We ran rVV10 on WMo (Cmmm, No. 65) (at the lattice parameters of TaMo) and found that its near-Fermi-level density of states (DOS, window half-width ≈ 0.2 eV) is 0.553 states/eV per atom and its average vF is 6.957 10⁵ m/s. We ran DFT-LDA on K2TlIn (F-43m, No. 216) and found that its near-Fermi-level density of states (DOS, window half-width ≈ 0.2 eV) is 0.272 states/eV per atom and its average vF is 5.299 10⁵ m/s. When VCr2N3 (R32) (on the lattice of VW2N3) is calculated with TPSS, the near-Fermi-level density of states (DOS, window half-width ≈ 0.2 eV) is 0.569 states/eV per atom, the DOS spin polarization near EF is 68.12 % and the largest atomic spin magnetic moment is 1.176 μB. When RhIrAl2 (P4/mmm) (on the lattice of RhCoAl2) is calculated with DFT (PBEsol), the near-Fermi-level density of states (DOS, window half-width ≈ 0.2 eV) is 0.242 states/eV per atom and the average vF is 4.742 10⁵ m/s. When cubic perovskite SrRuO3 is calculated with DFT (PBE), the near-Fermi-level density of states (DOS, window half-width ≈ 0.2 eV) is 0.548 states/eV per atom, the DOS spin polarization near EF is 5.58 % and the largest atomic spin magnetic moment is 1.009 μB. Experiment gives SrRuO3 (Pnma) an ordered moment of 1.4 μB (for Ru, neutron powder diffraction). We ran DFT (PBE) on ZrNb3WC5 (R3m, No. 160) and found that its near-Fermi-level density of states (DOS, window half-width ≈ 0.2 eV) is 0.319 states/eV per atom. We ran DFT-LDA on AuIn3 (P63/mmc, No. 194) (at the lattice parameters of NiIn3) (remark: doubtful) and found that its near-Fermi-level density of states (DOS, window half-width ≈ 0.2 eV) is 0.394 states/eV per atom. When WRuO4 (Cmmm) is calculated with DFT (PBEsol), the near-Fermi-level density of states (DOS, window half-width ≈ 0.2 eV) is 0.496 states/eV per atom. We ran r2SCAN meta-GGA on Co3Cu3Cd2N2 (P-4m2, No. 115) (+1.6% (001) biaxial strain) and found that its near-Fermi-level density of states (DOS, window half-width ≈ 0.2 eV) is 0.387 states/eV per atom, its DOS spin polarization near EF is -51.74 % and its largest atomic spin magnetic moment is 1.225 μB. We ran DFT-LDA on CoAg3Cu2 (P4mm, No. 99) (under 3 GPa pressure) and found that its near-Fermi-level density of states (DOS, window half-width ≈ 0.2 eV) is 0.805 states/eV per atom, its DOS spin polarization near EF is -62.90 % and its largest atomic spin magnetic moment is 1.518 μB. When Ti2Nb2CN3 (Pmmm, No. 47) is calculated with RPBE (remark: doubtful: the k-mesh, or the interpolation on it, may be too coarse), the near-Fermi-level density of states (DOS, window half-width ≈ 0.2 eV) is 0.403 states/eV per atom. We ran vdW-DF-C09 on Ba2ZrNbO6 (P4/mmm, No. 123) and found that its near-Fermi-level density of states (DOS, window half-width ≈ 0.2 eV) is 0.217 states/eV per atom.